Pt10NiPd [Cm]
functional: PBEsol
mass density: 19.85 g/cm³
mean nearest-neighbour distance: 2.689 angstrom
lattice parameter a: 5.434 angstrom
b lattice parameter: 9.228 angstrom
unit-cell edge length c: 7.189 angstrom
angle β between the conventional lattice vectors a and c: 100.8 deg

Pt4Cu5 [I4/mmm]
functional: MACE-MPA-0 (machine-learned potential)
ΔE_f: -0.1 eV atom⁻¹

lithium orthoniobate (Li3NbO4) [Pmn21]
functional: PBEsol
ΔE_f: -2.5 eV atom⁻¹

ordered Zr0.5Ti0.5N [I41/amd], (001) face, 4.4 Å thick layer
functional: HSE06
remark: doubtful
workfunction: 2.3 eV

RbVBr3 [P63/mmc], (10-10) surface, 6.3 Å film
functional: HSE06
calculated energy band gap: 3.4 eV

Au9AgIn2 [P4/mmm]
functional: OFR2
mean density of states in a window of roughly ±0.4 eV centred on E_F: 0.317 states/eV per atom

ordered Cd0.5Hg0.5O [Pmmn]
functional: LDA
calculated energy band gap: 0.0 eV

Ir8Cu [I4/mmm], (100) surface, 4.0 Å film
functional: HISS
remark: doubtful: it includes the strain energy of another functional's geometry
E_surf: 3.1 J/m^2

magnesium oxide (MgO)
functional: mBJ
calculated largest eigenvalue gap in the neighborhood of the Fermi level: 6.893 eV
calculated occupied-unoccupied gap: 6.893 eV
experiment: band gap 7.83 eV (rock salt)

WMoIrRh [Pmmm], neutral tungsten vacancy, cell size N_atoms = 32
functional: r²SCAN
mean radial shift ⟨Δr⟩ of the defect's first neighbours (negative if inward): -0.009 angstrom
maximum displacement of a host atom from its unrelaxed position: 0.052 angstrom

Fe2Pt5Ni3 [C2/m]
functional: PBEsol
magnetic moment per atom: 1.0 μ_B/atom

CdRhF6 [R-3], neutral fluorine vacancy, cell size N_atoms = 32
functional: r²SCAN
mean radial shift ⟨Δr⟩ of the defect's first neighbours (negative if inward): -0.081 angstrom
maximum displacement of a host atom from its unrelaxed position: 0.300 angstrom

Zr3S [Cmcm]
functional: r²SCAN
ΔE_f: -0.9 eV atom⁻¹

Mg2ZnO3, (001)-oriented film, slab thickness ca. 13 Å, Miller indices {100} referred to the underlying cubic lattice
functional: PBEsol
ionisation energy: 5.1 eV

LaRuSbO6 [P312]
functional: MACE-MPA-0 (machine-learned potential)
K_0: 124 GPa

V3AlC2 [P63/mmc], neutral Al-on-V antisite (3-fold site), 48-atom cell, from the pure elements
functional: PBEsol
defect formation energy: 1.7 eV

ordered LaIn0.25Ga0.75 [R-3m], (11-20) face, 8.0 Å thick layer
functional: PBEsol
calculated energy band gap: 0.0 eV

Sr2PdZnAl6 [R-3], silicon on the aluminum site, 1 of 24 replaced
functional: r²SCAN
ΔE_sub: 0.5 eV

Ca4BiAsO [Cmcm]
functional: SCAN
remark: doubtful: it includes the strain energy of another functional's geometry
enthalpy of mixing ΔH_mix from the I4/mmm end members Ca4Bi2O and Ca4As2O: 20.42 meV per atom

Sr3In7Ga4 [P-1], neutral indium vacancy (4-fold site), cell size N_atoms = 28
functional: MS1
mean density of states in a window of roughly ±0.4 eV centred on E_F: 0.374 states/eV per atom

Ag2TeI4 [I4/m]
functional: GLLB-SC
calculated energy band gap: 2.8 eV

Ba2HfSe4 [P21/m], sodium on the barium site (site 2 of 2), x_Na = 12.5%
functional: r²SCAN
lattice parameter a: 7.503 angstrom
b lattice parameter: 7.124 angstrom
unit-cell edge length c: 9.208 angstrom
average nearest-neighbor distance at the 6-coordinate dopant site: 3.348 angstrom
lattice volume change on a per-atom basis: -1.482 %

CsLiZrF6 [P312], (11-20) surface, 5.5 Å film
functional: HSE06
electron affinity (EA): 1.7 eV

AgCdGaTeSe2 [Cc]
functional: PET-OMat-S (machine-learned potential)
Hill shear modulus: 15.25 GPa
Hill Young's modulus E_H: 40.91 GPa
highest Γ-point phonon frequency of the simulation cell: 226.6 cm⁻¹
enthalpy of mixing ΔH_mix from the Cc end members AgCdGaTe3 and AgCdGaSe3: 12.95 meV per atom
Poisson's ratio ν_H in the Hill approximation: 0.341
longitudinal wave velocity of the polycrystalline aggregate: 3.401 km/s